According to rVV10, α-mercury(II) sulfide has a volume of 25.1 Å³ per atom. As measured, it has a volume of 23.55 Å³/atom (diffraction).